Calculated properties

formula, symmetry, system, method, remark, result, measured
MgCdS2, P-4m2, -, r2SCAN+D4, -, static k value 7, -
MgMnNi₄Au₂N₂, No. 139, biaxially strained by -2% in the (100) plane, MACE-MPA-0 (machine-learned potential), not the ground state, strain energy Es 7.980 meV atom⁻¹; half-trace of the in-plane stress tensor (compression negative) -5.466 GPa, -
LiRbS, No. 131, -, r2SCAN, -, formation energy per atom -1.0 eV/atom, -
CaZr₂SO₈, No. 65, -, HISS, -, volume 11 Å³ per atom, -
AuIrS₂, No. 166, -, PBEsol, -, lowest q = 0 optical phonon frequency ν_opt (minus sign if imaginary) 78.48 1/cm, -
Al3BN4, P-43m, "+1% biaxial strain in the (110) plane, other dimensions held", PBEsol, without LO-TO splitting, maximum zone-center phonon frequency (no LO-TO splitting) 747 1/cm, -
LiYTe₂, No. 156, -, MS2, -, formation energy per atom -1.4 eV/atom, -
Ti3Pt2Si, P4/mmm, -, optB88-vdW, -, lowest q = 0 optical phonon frequency ν_opt (minus sign if imaginary) 56.61 1/cm, -
CaLa₂SiO₆, No. 148, -, PBEsol, -, hole conductivity effective mass (directional harmonic mean) 1.449 mₑ; GH 56.21 GPa; VRH Young's modulus 150.3 GPa; c11 251.0 GPa; c12 106.6 GPa, -
VAu5, P2/m, +1.5% biaxial strain in the (001) plane, HSEsol, -, theoretical band gap 0.0 eV, -
TeSe₂, No. 5, "-2.25% biaxial strain parallel to (010), zero out-of-plane strain", GAM, -, theoretical band gap 0.6 eV, -
AlB₄N₅, No. 160, -, PET-MAD-S 1.6 (machine-learned potential), -, lowest q = 0 optical phonon frequency ν_opt (minus sign if imaginary) 177.3 1/cm, -
Lu₂O₂Te, No. 164, -, r2SCAN+D4, -, theoretical band gap 0.7 eV, -
RbLiZrF₆, No. 149, -, r2SCAN, -, "theoretical direct gap Eg,dir 7.853 eV", -
ScZnRhO₄, No. 74, -, PBEsol, -, formation energy per atom -2.0 eV/atom, -
CaMgLa₂, No. 225, -, HSE06, -, volume 35 Å³ per atom, -
PbCd2Hg2Se5, I-4m2, -, r2SCAN+SOC, -, volume 31 Å³ per atom, -
LaY₃Ag₂, No. 123, -, AM05, -, theoretical band gap 0.0 eV, -
W₃Nb, No. 25, -, HSE06, -, lowest q = 0 optical phonon frequency ν_opt (minus sign if imaginary) 97.67 1/cm, -
BaCu₂AsP, No. 107, -, r2SCAN, -, formation energy per atom -0.6 eV/atom, -
orthorhombic copper germanium selenide, No. 44, -, LDA, -, density of states N(E) averaged over approximately EF ± 0.2 eV 0.152 states/eV per atom, -
CsMgAgSe₂, No. 67, -, r2SCAN+D3(BJ), doubtful, me* 0.39 mₑ, -
SnGe2SiTe8, P-4, -, PET-OMat-S (machine-learned potential), doubtful: it relaxed to a cell whose proportions differ from the given one's by over 8%; without LO-TO splitting, maximum zone-center phonon frequency (no LO-TO splitting) 357 1/cm, -
L21 MnCu₂Al, -, -, vdW-DF-C09, -, volume 12 Å³ per atom, volume 13.17 Å³/atom (diffraction)